First-principles data

Compound	Space group	Case	Functional	Remark	Result	lab value
hexagonal PtScSn	P6₃mc	-	rev-vdW-DF2	doubtful: it includes the strain energy of another functional's geometry	ΔEf -1.0 eV atom⁻¹	-
Y3Zn4Al7	P-1	neutral Zn vacancy (9-fold site), 28-atom cell, from the pure elements	PET-OMat-S (machine-learned potential)	-	defect formation enthalpy ΔHf 1.1 eV	-
tetragonal Au₂CuSc₃	P4/mmm	(101) slab, film thickness 12.6 Å	r2SCAN	-	DOS near EF (about ±0.2 eV) 0.608 states/eV per atom	-
tetragonal FePtRh₂	P4/mmm	neutral Fe vacancy, 32-site supercell, all Δμ = 0 relative to the elemental phases	HSE06	doubtful: it includes the strain energy of another functional's geometry	defect formation enthalpy ΔHf 3.1 eV	-
monoclinic As₆GaIn₆P	Cm	Si incorporated on the As sublattice (site 2 of 6), substituted fraction x = 1/18	r2SCAN+D3(BJ)	doubtful: it includes the strain energy of another functional's geometry	substitution energy 1.7 eV	-
PtSnSe	Pca21	(100) surface, 6.3 Å film	optB88-vdW	-	CBM depth below vacuum 4.5 eV	-
rhombohedral Hf₅S₈	R3̄m	Br incorporated on the S sublattice (3-fold site), substituted fraction x = 1/16	r2SCAN	-	length of lattice vector a 7.195 Å; unit cell dimension c 17.74 Å; average of the 3 shortest interatomic distances from the doping site 2.771 Å; per-atom volume change ΔV/V0 0.770 %	-
monoclinic AsIn₅N₂Sb₂	Cm	-	r2SCAN+SOC	-	DOS near EF (about ±0.2 eV) 0.107 states/eV per atom	-
rhombohedral indium monotelluride	R3̄m	two-dimensional structure, number of layers: 1	HSEsol	-	calculated minimum direct band gap 2.083 eV; directionally averaged hole effective mass (harmonic mean) 3.270 m_e	InTe (P63/mmc): band gap = 1.8 eV (film, 2 layers, scanning tunnelling spectroscopy)
monoclinic Ag₄Au₅In₆	Cm	-	HISS	-	DOS near EF (about ±0.4 eV) 0.304 states/eV per atom	-
LaCoPoO6	P312	-	PBEsol	-	ΔEf -1.7 eV atom⁻¹	-
Ga2Al2N3P	R3m	-	BEEF-vdW	doubtful: it includes the strain energy of another functional's geometry	ΔEf -0.6 eV atom⁻¹	-
YAuAgAl	F-43m	-	PBEsol	-	ΔEf -0.6 eV atom⁻¹	-
Cd4ZnSe2Te3	R3m	(11-20) surface, 8.8 Å film	r2SCAN	-	mean nearest-neighbour (NN) spacing 2.630 Å; extent of the slab's atomic coordinates along the surface normal 7.621 Å; shortest interatomic distance 2.382 Å	-
In4Ga2As3Sb3	P1	neutral In-on-As antisite (site 3 of 3), 36-atom cell, from the pure elements	PBEsol	doubtful	defect formation enthalpy ΔHf 1.8 eV	-
IrCu	-	(100) film, about 11 Å thick ({111} on the underlying cubic axes), with Al for the outermost Cu	r2SCAN	-	calculated bandgap 0.0 eV	-